Computed values

formula  symmetry  system  functional  result  measured
CuTh2C2  I4/mmm  spin-orbit: if heavy  Ziman's formula (on r2SCAN's electron-phonon coupling, with PBEsol's spin-orbit correction)  d ln ρe-ph/dT at room temperature (r2SCAN, SOC-corrected where applicable) 0.421 % per K  -
Mn2TlCl6  P-31m  -  r2SCAN+U+rVV10  crystallographic density Dx 3.79 g/cm³; E_hull (compound itself excluded from the hull) 39 meV/atom  -
PbTi3C2  P6_3/mmc  -  r²SCAN  calculated E_gap 0.00 eV  -
BaSrSm4O8  Pmc21  -  r2SCAN+rVV10  enthalpy of formation -3.55 eV atom⁻¹  -
Ho2LaS4  Cmcm  -  r²SCAN  enthalpy of formation -2.45 eV atom⁻¹  -
Al2SnTe  I-42d  -  r2SCAN+rVV10  BTE-calculated LTC along the a axis at room temperature using r2SCAN 19.24 W m-1 K-1; phonon thermal conductivity along b at room temperature from r²SCAN Boltzmann transport calculations 19.24 W m-1 K-1; c-axis lattice thermal conductivity at room temperature from the Boltzmann transport equation with r2SCAN 16.60 W m-1 K-1; κ-weighted median phonon MFP (r2SCAN, BTE, 300 K) 254.0 nm; mean κ_lat at room temperature with no phonon–isotope scattering (r2SCAN phonon BTE) 19.47 W m-1 K-1; Γ_4ph/Γ_total of heat-carrying phonons at room temperature (r2SCAN, BTE) 14.3 %  -
Nb3Se2  I4/mmm  -  phonons alone in PBEsol, at 300 K  electron mean free path λ (300 K) 8.2 nm  -
RuMnAs  P-62m  -  r²SCAN  enthalpy of formation -0.39 eV atom⁻¹  -
MnPt2Si  Pmmm  -  r²SCAN  enthalpy of formation -0.53 eV atom⁻¹  -
Nb2LaGe2  I4/mmm  -  r²SCAN  magnetic moment 0.00 Bohr magnetons per atom  -
In3Se  R-3m  -  r2SCAN+rVV10  energy width of the hyperbolic regime 0.00 eV; C* 2; lightness index L* 85; redness (a*) -1; b* value -1; minimum plasma energy over polarizations 5.77 eV  -
ZnHg3Se4  I-42m  -  Boltzmann equation in r2SCAN+rVV10  ⟨Γ/ω⟩ (phonon BTE, r2SCAN, 300 K) 9.40 %  -
RhNb2Zr2  I4/mmm  -  PBEsol  crystallographic density Dx 8.64 g/cm³; E_hull (compound itself excluded from the hull) -11 meV/atom; N(EF) 0.96 per eV per atom  -
Ca2InN  Cmcm  (001) surface  r²SCAN  vacuum work function 3.33 eV  -
YB2C2  P4/mbm  -  phonons alone in PBEsol, at 300 K  electron mean free path λ (300 K) 11.2 nm  -
SnGe2O6  C2/c  -  HSE06  enthalpy of formation -1.64 eV atom⁻¹  -
Ga2Ag2Te3Se  C2  -  r2SCAN+rVV10  crystallographic density Dx 5.92 g/cm³; E_hull (compound itself excluded from the hull) 9 meV/atom; cohesive energy Ec 3.17 eV atom⁻¹  -
SnBeAsP (221)  Cc  -  r²SCAN  surface energy γ 0.94 J m-2  -
AlZn2O2N  Cmc2_1  -  a fit to the RPA's screening (on r2SCAN's bands)  inverse screening length 1.40 Å⁻¹  -
BiMgCa  P4/nmm  -  r2SCAN+rVV10  intermediate-to-maximum principal plasma frequency ratio 1; solar absorptance of a flat surface 59 %; daylight transmittance at a film thickness of 10 nm 45 %; −Re(ε)/Im(ε) at a wavelength of 633 nm 0.00; spectral reflectance at 633 nm 33 %; reflectance difference between polarizations at 633 nm 1 points  -
Cu2Pr2Ge3  Cmcm  -  r²SCAN  shear modulus of elasticity 53 GPa; modulus of elasticity in tension 134 GPa  -
RuV8  I4/mmm  -  r²SCAN  volume 13.2 A^3/atom  -
Al2Zn4Sr3  C2/m  -  r²SCAN  signed spin polarisation of the current (majority +, minority −) 0.00 %; min. plasma freq. over all directions 2.52 eV; maximum plasma frequency over all directions 4.14 eV; resistivity scaling figure of merit ρ0 × λ 22.1 10⁻¹⁶ Ω m²; ρ0λ along the optimal transport axis 15.1 10⁻¹⁶ Ω m²; ρ0λ along the worst transport axis 32.7 10⁻¹⁶ Ω m²  -
Ga3Pd2  P-3m1  spin-unpolarized  r²SCAN  bulk modulus B0 119 GPa  -
Zr6PdBi2  P-62m  -  r²SCAN  magnetic moment 0.00 Bohr magnetons per atom  -
Ca2Ga2SiO8H2  I-42m  -  r²SCAN  volume 11.9 A^3/atom  Ca2Ga2SiO8H2 (I-4): volume 11.89 Å³/atom (diffraction)
Zr2HfN  Cmc2_1  -  r²SCAN  volume 17.9 A^3/atom  -
Li3YS3  R-3  gap: G0W0, wavelength: 193, thickness: 500  r2SCAN with independent particles and G0W0's gap, at long wavelengths  n(0) (IPA) 2.02; zero-frequency birefringence at the independent-particle level 0.018  -
HfBi  Cmcm  -  Meep, on r2SCAN  dense-line contrast of the mask 91.6 %; best focus (BF) difference between two pitches on the photomask 10.3 nm  -
CoBa2Si2O7  P-42_1m  -  derived from displacements and Berry phases for the dielectric response (r2SCAN+U)  mean infrared-active phonon frequency 166 1/cm  -
CIPS (copper indium phosphorus sulfide)  Cc  -  HSE06  calculated minimum direct band gap 2.69 eV  -
Ho5SiSe5 (001)  C2/m  -  r²SCAN  surface energy γ 0.77 J m-2  -